Computed values

ZnInAsSe (Pca2₁) / HSE06 / theoretical minimum direct energy gap 1.29 eV / theoretical band-gap energy (incl. SOC) 1.19 eV
NaLa₈Ag₇O₁₆ (P1̄) / r2SCANh / formation energy per atom -2.44 eV/atom
double perovskite Sr₂InTaO₆ / HSE06 with spin-orbit coupling where it matters, over all directions / conduction-band effective mass 0.79 m_e
Sr₇CaNb₁₆O₃₂ (Cm) / r2SCANh / volume 13.2 Å³ per atom
BaAlF5 (P212121) / r2SCAN / bulk modulus 46 GPa
Sr4Ti3O10 (I4/mmm) / r2SCAN / ε_∞ (r2SCAN) 5.09 [measured: electronic permittivity = 4.7 (powder, infrared reflectivity fit)]
TlCu4Se3 (P4/mmm), (001) surface, another cut / r2SCAN / specific surface energy 0.35 J m-2
NaAsS₂ (P2₁/c) / r2SCAN / net magnetic moment μ 0.00 μB/atom
ScNbRu₂ (Fm3̄m) / r2SCAN+rVV10 / shear modulus 103 GPa / Young's modulus 265 GPa
Ag₂W₂O₇ (silver ditungstate) (P1̄), point defect V_O× / r2SCAN / net moment change per monovacancy (ΔM_vac) 0.00 μB
1T-lithium titanium disulfide / r2SCAN (remark: the magnetic order is undecided) / maximum magnetic moment on an individual atom 0.67 μB / μ_0M_s 0.16 T / spin polarization ratio at the Fermi energy (absolute value) 37 % / energy by which FM order is favored over the best competing order 2 meV per magnetic atom
CdGa₂Se₂ (R3̄m) / rev-vdW-DF2 / net magnetic moment μ 0.00 μB/atom
Zr4FeN2 (Cmcm) / r2SCAN / elongation ratio of the Wulff shape 1.05 / flatness of the Wulff construction 1.05 / fractional area of the dominant set of symmetry-equivalent faces on the Wulff polyhedron 36.7 % / area-weighted mean surface energy from the Wulff construction 1.96 J m-2 / formation energy E_f of 5 nm NPs -0.924 eV/atom / Wulff crystal sphericity 0.93
Ca4Hg3Sb (I4/mmm) / r2SCAN / volume 27.1 Å³ per atom
Zr₉VO₂₀ (P1) / r2SCAN+U (remark: the magnetic order is undecided) / net magnetic moment μ 0.03 μB/atom
LaTi₇O₁₆ (Immm) / r2SCANh / theoretical energy band gap 1.84 eV